PET-MAD-S 1.6 (machine-learned potential) run on Ta₂VSi₆ (space group C222, orthorhombic) (remark: without LO-TO splitting) finished: top zone-centre optical mode = 424 1/cm
LDA run on TiS₂, two-dimensional crystal finished: average DOS within approximately ±0.4 eV of the Fermi level = 0.191 states/eV per atom
HSE06@PBE run on WMoTe4 (space group C2/m), sheet, 1 layer finished: computed minimum direct energy gap = 1.618 eV
PBE run on ZnSiO₃ (space group C2/m, monoclinic) finished: static k value = 14.5
MACE-MPA-0 (machine-learned potential) run on InGa4N5 (space group R3m), neutral Ga vacancy (site 4 of 4), 30-atom cell, from the pure elements finished: energy of formation = 6.64 eV
PET-OMAD-S+D3(BJ) (machine-learned potential) run on CrO₃ (space group Ama2, orthorhombic) finished: cell volume per atom = 13.8 Å³ per atom; vs experiment: volume = 14.71 Å³/atom (diffraction)
HSE06@PBE run on CsI (space group Fm-3m), (110) surface, 11.1 Å film finished: computed minimum direct energy gap = 4.361 eV; vs experiment: bulk CsI (B2 (CsCl-type), Pm-3m): band gap = 6.3 eV
PBEsol run on Hf₂Sn₂SeS₇ (space group P1, triclinic) finished: cell volume per atom = 20.2 Å³ per atom
HSE06 run on Mg3P2 (space group P-3m1), (10-11) surface, 12.5 Å film finished: ionization energy = 6.02 eV
MACE-MPA-0 (machine-learned potential) run on Ti2CN (space group P-3m1) finished: formation energy per atom = -1.26 eV per atom
PBE+D4 run on AlIn₃P₂As₂ (space group Fmm2, orthorhombic) finished: electron effective mass = 0.05 mₑ
r²SCAN run on GeAsSe (space group Pnna, orthorhombic), two-dimensional crystal, layer count 1 finished: computed electronic band gap = 2.25 eV
PBE run on Ni (space group Fm-3m), (001) surface, 8.7 Å film finished: computed electronic band gap = 0.00 eV; vs experiment: bulk Ni (Fm-3m): band gap = 0 eV (a metal, no gap)
PBEsol run on CdIn₂Se₄ (space group Aem2, orthorhombic) finished: length of lattice vector a = 8.276 Å, lattice parameter b = 8.255 Å, lattice parameter c = 11.56 Å, density ρ = 5.533 g cm⁻³, average nearest-neighbour interatomic distance = 2.591 Å, avg. distance from Cd to its 4 NNs = 2.645 Å; vs experiment: CdIn2Se4 (P-42m): density = 5.54 g/cm³ (direct experimental density, not x-ray)
HSE06@PBE run on HgZn5S3Se3 (space group P3m1), Mg substituting for Zn (site 1 of 5), 1 in 15 finished: computed largest energy gap near the Fermi level = 1.883 eV, computed E_LUMO − E_HOMO = 1.883 eV
LDA run on Fe2Ni (space group Cmme), (110) surface, 3.5 Å film finished: net magnetization = 2.04 μ_B/atom